DFT results

Within r2SCAN, a sheet of VOBr (+1% biaxial strain in its plane) is found to have a magnetization M of 0.67 μB per atom.

Within r2SCAN, cubic GaMn3 (space group Fm-3m) (remark: not the ground state) is found to have a magnetization M of 1.52 μB per atom. When GaMn3 (cubic D0_3, Fm-3m) is measured, the saturation moment per atom is 0.133 μB (film, 300 K, on V-buffered MgO, possible atomic disorder).

Within AM05, MnRb2Se2 (space group Ibam) (+2.4% biaxial strain in the (100) plane) is found to have a magnetization M of 1.00 μB per atom.

PdPtFe2 (space group P4/mmm) was studied in optB88-vdW, where its magnetization M equals 1.67 μB per atom.

TmLa (space group P-6m2) (+2.25% shear strain between [1-100] and [11-20]) was studied in PBE, where its magnetization M equals 0.56 μB per atom.

V2LiO4 (space group P21/m) (-4.5% uniaxial strain along [001]) was studied in PBEsol, where its magnetization M equals 0.43 μB per atom.

Within LAK, corundum-type manganese sesquioxide is found to have a magnetization M of 0.00 μB per atom.

Within PBE, Ba2SbVO6 (space group P4/mmm) (spins ferromagnetic) is found to have a magnetization M of 0.14 μB per atom.

Ta2Ni4O9 (space group P-3c1) was studied in PBE+U, where its magnetization M equals 0.00 μB per atom.

FePd (space group Pm-3m) was studied in MS2 (remark: not the ground state), where its magnetization M equals 1.72 μB per atom. Experiment gives Fe0.5Pd0.5 (alloy, Fm-3m) a saturation moment per atom of 1.586 μB.

Within LDA, AlGd3C (space group Pm-3m) (+1% biaxial strain in the (001) plane) is found to have a magnetization M of 4.25 μB per atom.

Within PBEsol, CrPdO2 (space group C2/m) (+2% biaxial strain in the (001) plane) is found to have a magnetization M of 0.00 μB per atom.

CrGe2S3 (space group Immm) (+2.4% uniaxial strain along [001]) was studied in LDA, where its magnetization M equals 0.67 μB per atom.

Within PBE, CoPd3Ni2 (space group Amm2) (+3% biaxial strain in the (001) plane) is found to have a magnetization M of 0.73 μB per atom.

Within PBEsol, InMn2NaTe4 (space group I-42m) is found to have a magnetization M of 0.00 μB per atom.

CrScH2 (space group Pmmm) (-1% uniaxial strain along [001]) was studied in PBEsol, where its magnetization M equals 0.53 μB per atom.

Within PBEsol, Fe2PtNi9 (space group P4/mmm) is found to have a magnetization M of 0.93 μB per atom.

Within r2SCAN, CoBe3RbF9 (space group P-6c2) is found to have a magnetization M of 0.21 μB per atom.

Within PBEsol, V2MnO4 (space group Fd-3m) (remark: not the ground state) is found to have a magnetization M of 1.21 μB per atom. When it is measured, the saturation moment per atom is 0.3 μB (spinel).

Within PBEsol, lithium nickel oxide (space group C2/m) is found to have a magnetization M of 0.25 μB per atom.

Within PBE+U, Fe3Al2O6 (space group Pnnm) is found to have a magnetization M of 0.00 μB per atom.

Within PBE+U, V4Ca3NaO12 (space group R-3) is found to have a magnetization M of 0.15 μB per atom.

YFeAsS (space group P4/nmm) (spins alternating (110) planes) was studied in SCAN, where its magnetization M equals 0.00 μB per atom.

WNi2Ba3O9 (space group P63/mmc) was studied in r2SCAN, where its magnetization M equals 0.13 μB per atom.

Within PBE+U, Bi2RuScO6 (space group P4/mmm) (at 8 GPa) is found to have a magnetization M of 0.12 μB per atom.

Within revPBE, TiMnN2 (space group P63/mmc) (remark: not the ground state) is found to have a magnetization M of 0.60 μB per atom.

Within PBE, zirconium cobalt hydride (space group Cmcm) is found to have a magnetization M of 0.15 μB per atom.

Mo2NiLiO8 (space group C2/c) was studied in PBE+U, where its magnetization M equals 0.25 μB per atom.

FeIrCdPb (space group P4mm) was studied in PBEsol, where its magnetization M equals 0.64 μB per atom.

Mn2P (space group P-62m) (spins ferromagnetic) was studied in PBEsol, where its magnetization M equals 1.18 μB per atom.

CoPt2Al (space group P3m1) (at 10 GPa) was studied in RPBE, where its magnetization M equals 0.33 μB per atom.

Within revPBE, normal spinel manganese gallate is found to have a magnetization M of 0.00 μB per atom.